How well do first-principles methods describe Bi4GeTe7 (P-3m1)?

Lattice constant c. Calculations give 25.22 Å with r2SCANh, 23.37 Å with DFT-LDA, 23.68 Å with GGA-PBEsol, 24.92 Å with GGA-PBE, 25.28 Å with HSE, 24.05 Å with optB86b-vdW, 25.08 Å with r²SCAN, 24.32 Å with optB88-vdW, 24.61 Å with r2SCAN+D4, 23.52 Å with HSE06+D3, 23.8 Å with vdW-DF-cx, 25.15 Å with r2SCAN0, 25.33 Å with PBE0 and 25.15 Å with BEEF-vdW. Experiment gives 23.939 Å (300 K, powder XRD), 23.925 Å (GeSb4Te7 type, trigonal), 24.11 Å (GeSb4Te7 type, trigonal) and 23.928 Å (powder X-ray diffraction).

Electron mass. Calculations give 0.106 m_e with DFT-LDA, 0.132 m_e with r²SCAN, 0.3 m_e with r2SCAN+rVV10, 0.114 m_e with vdW-DF-cx, 0.111 m_e with rev-vdW-DF2, 0.112 m_e with GGA-PBE, 0.111 m_e with AM05 and 0.105 m_e with LDA (VWN). In the lab it is 0.27 m_e (conductivity mass, strongly degenerate n-type, reflectivity).

Debye temperature. Calculations give 170 K with r2SCAN+rVV10. Measurements give 135.7 K (polycrystal, calorimetric, low-temperature heat capacity).